Simulation summary

Compound	Space group	Case	Theory	Remark	Result	measured
InAl$_{5}$P$_{2}$Sb$_{4}$	Cm, #8	-	r2SCAN	-	formation energy -0.33 eV per atom	-
Ga$_{5}$As$_{4}$Sb	I$\bar{4}$, #82	-	PET-OMat-S+D3(BJ) (machine-learned potential)	-	bulk modulus 62 GPa	-
YPtAg	Cmcm	(010) surface, 9.5 Å film	MACE-MPA-0 (machine-learned potential)	-	surface energy 1.29 J/m²	-
PdNiZn$_{5}$	P4/mmm, #123	-	r2SCAN	-	density of states within about 0.4 eV of the Fermi level 0.338 states/eV per atom	-
NbIr	Pmma, #51	Cu atom occupying a Nb lattice site (Cu$_{\mathrm{Nb}}$) (site 2 of 2), substituted fraction x = 1/12	AM05	doubtful: it includes the strain energy of another functional's geometry	substitution energy 1.19 eV	-
Ga$_{4}$Si$_{2}$SeS	I$\bar{4}$, #82	-	vdW-DF2	-	hole mass (harmonic mean over directions) 0.090 m_e; shear modulus (Hill average) 28.86 GPa; Young's modulus (Hill average) 71.33 GPa; highest zone-centre vibration of the computed cell 373.9 cm⁻¹; Poisson's ratio (Hill average) 0.236; longitudinal speed of sound in a polycrystal 4.750 km/s	-
Mn$_{2}$Co$_{3}$Al	Cmmm, #65	-	PBEsol	-	magnetic moment 1.34 μB per atom	-
orthorhombic Li7AuN2	Cmmm	neutral gold vacancy (V(Au)), pure-element reservoirs, 40-atom supercell	HSE06	doubtful: it includes the strain energy of another functional's geometry	formation energy 0.73 eV	-
A-type yttrium(III) oxide	P$\bar{3}$m1, #164	As atom occupying an O lattice site (As$_{\mathrm{O}}$) (4-fold site), with 5.56% arsenic	PBEsol	-	net spin moment of the cell 1 μB; largest spin moment on one atom 0.371 μB	-
CoPd$_{5}$HfGe$_{4}$	Amm2, #38	-	PBEsol	doubtful: the cell and its end members may not have kept one structure	energy of mixing from Co6HfGe4 and Pd6HfGe4 in the P-6m2 structure 10.60 meV/atom	-
dilithium peroxide	P4$_{2}$/mnm, #136	-	PBEsol0	-	calculated widest gap near the Fermi level 6.072 eV; calculated gap between filled and empty levels 6.072 eV	LiO (P63/mmc): optical gap 3.0 eV (powder, 295 K, UV/Vis diffuse reflectance)
AgAl5	P3m1	neutral Al interstitial, 48-atom cell, Al-rich	PBEsol	doubtful: the cell, or its vacuum, may be too small for this result	formation energy 2.17 eV	-